Y7Al24NbO48 [P1] by r2SCAN (remark: the magnetic order is undecided) => maximum local magnetic moment 1.07 Bohr magnetons, net magnetization 0.03 T, energy of the lowest non-ferromagnetic order relative to the ferromagnetic state 0.0 meV per magnetic atom
NiTe2V [No. 164] by r2SCAN+rVV10 (remark: the magnetic order is undecided) => maximum local magnetic moment 2.41 Bohr magnetons, net magnetization 0.00 T, absolute spin polarisation at the Fermi level 0.00 %
Gd2HfS5 [No. 62] by r2SCAN => maximum local magnetic moment 6.99 Bohr magnetons, net magnetization 0.00 T, energy of the lowest non-ferromagnetic order relative to the ferromagnetic state -4 meV per magnetic atom
Er3NiSn2 [No. 62] by r2SCAN+rVV10 (remark: 4f moments left out; the magnetic order is undecided) => maximum local magnetic moment 0.05 Bohr magnetons, net magnetization 0.04 T, absolute spin polarisation at the Fermi level 16 %
Eu5Pt2 [No. 15] by r2SCAN => maximum local magnetic moment 6.87 Bohr magnetons, net magnetization 1.96 T, absolute spin polarisation at the Fermi level 52 %, energy of the lowest non-ferromagnetic order relative to the ferromagnetic state 16 meV per magnetic atom
DyEr3 [No. 194] by r2SCAN (remark: 4f moments left out) => maximum local magnetic moment 0.36 Bohr magnetons, net magnetization 0.22 T, absolute spin polarisation at the Fermi level 1 %, energy of the lowest non-ferromagnetic order relative to the ferromagnetic state 5 meV per magnetic atom
Mo3O8ScZn [No. 9] by r2SCAN+U (remark: the magnetic order is undecided) => maximum local magnetic moment 1.64 Bohr magnetons, net magnetization 0.00 T, energy of the lowest non-ferromagnetic order relative to the ferromagnetic state -72 meV per magnetic atom
Ca8Mn15CoSb16 [Cm] by r2SCANh => maximum local magnetic moment 4.43 Bohr magnetons, net magnetization 0.09 T
Hf15O32W [No. 8] by r2SCAN (remark: the magnetic order is undecided) => maximum local magnetic moment 0.84 Bohr magnetons, net magnetization 0.05 T, energy of the lowest non-ferromagnetic order relative to the ferromagnetic state 0.0 meV per magnetic atom
2H-CuFeO2 [P63/mmc] by r2SCAN+U => maximum local magnetic moment 4.00 Bohr magnetons, net magnetization 0.00 T, energy of the lowest non-ferromagnetic order relative to the ferromagnetic state -12 meV per magnetic atom; vs lab value: CuFeO2 (delafosite, R-3m): ordered moment = 4.4 μB (for Fe); CuFeO2 (delafossite, rhombohedral, R-3m): saturation moment per atom = 1.25 μB (powder, in a saturating field, 8 K, pulsed-field magnetization)
Ga3NbNi12 [No. 123] by r2SCAN (remark: the magnetic order is undecided) => maximum local magnetic moment 0.43 Bohr magnetons, net magnetization 0.12 T, absolute spin polarisation at the Fermi level 66 %, energy of the lowest non-ferromagnetic order relative to the ferromagnetic state 0.0 meV per magnetic atom
FeGaMnO4 [No. 74] by r2SCAN+U => maximum local magnetic moment 3.99 Bohr magnetons, net magnetization 0.00 T, energy of the lowest non-ferromagnetic order relative to the ferromagnetic state -120 meV per magnetic atom; vs lab value: FeGaMnO4 (spinel, Fd-3m): saturation moment per atom = 0.0786 μB (slowly cooled)
Mn3Zn5 [No. 65] by r2SCAN (remark: the magnetic order is undecided) => maximum local magnetic moment 3.74 Bohr magnetons, net magnetization 0.38 T, absolute spin polarisation at the Fermi level 12 %, energy of the lowest non-ferromagnetic order relative to the ferromagnetic state -1 meV per magnetic atom
K4Ta3O10 [I4/mmm] by r2SCAN (remark: the magnetic order is undecided) => maximum local magnetic moment 0.19 Bohr magnetons, net magnetization 0.05 T, absolute spin polarisation at the Fermi level 85 %, energy of the lowest non-ferromagnetic order relative to the ferromagnetic state 0.0 meV per magnetic atom
Be15MnS16 [I-43m] by r2SCAN (remark: the magnetic order is undecided) => maximum local magnetic moment 4.07 Bohr magnetons, net magnetization 0.12 T, energy of the lowest non-ferromagnetic order relative to the ferromagnetic state 0.0 meV per magnetic atom
Ni2Ir [I4/mmm] by r2SCAN => maximum local magnetic moment 0.87 Bohr magnetons, net magnetization 0.73 T, absolute spin polarisation at the Fermi level 37 %, energy of the lowest non-ferromagnetic order relative to the ferromagnetic state 32 meV per magnetic atom
Co3Pt3Ti2 [No. 47] by r2SCAN => maximum local magnetic moment 1.50 Bohr magnetons, net magnetization 0.29 T, absolute spin polarisation at the Fermi level 84 %
B2FeO4 [No. 15] by HSE06 => maximum local magnetic moment 3.49 Bohr magnetons, net magnetization 0.00 T, energy of the lowest non-ferromagnetic order relative to the ferromagnetic state -4 meV per magnetic atom
OY6 [No. 148] by r2SCAN (remark: the magnetic order is undecided) => maximum local magnetic moment 0.16 Bohr magnetons, net magnetization 0.23 T, absolute spin polarisation at the Fermi level 35 %
AsTe3V3 [No. 176] by r2SCAN => maximum local magnetic moment 1.66 Bohr magnetons, net magnetization 0.00 T, energy of the lowest non-ferromagnetic order relative to the ferromagnetic state -44 meV per magnetic atom
Y4TiN4 [I4/m] by r2SCAN (remark: the magnetic order is undecided) => maximum local magnetic moment 0.28 Bohr magnetons, net magnetization 0.00 T, absolute spin polarisation at the Fermi level 0.00 %, energy of the lowest non-ferromagnetic order relative to the ferromagnetic state -2 meV per magnetic atom
Na2PdF5 [C2/m] by r2SCAN+rVV10 => maximum local magnetic moment 0.43 Bohr magnetons, net magnetization 0.00 T, energy of the lowest non-ferromagnetic order relative to the ferromagnetic state -73 meV per magnetic atom
Ti6GaSb [Amm2] by r2SCAN => maximum local magnetic moment 0.92 Bohr magnetons, net magnetization 0.00 T, absolute spin polarisation at the Fermi level 0.00 %, energy of the lowest non-ferromagnetic order relative to the ferromagnetic state -20 meV per magnetic atom
As7Cu20O40Se [No. 1] by r2SCAN+U (remark: the magnetic order is undecided) => maximum local magnetic moment 0.71 Bohr magnetons, net magnetization 0.13 T, absolute spin polarisation at the Fermi level 99 %, energy of the lowest non-ferromagnetic order relative to the ferromagnetic state -3 meV per magnetic atom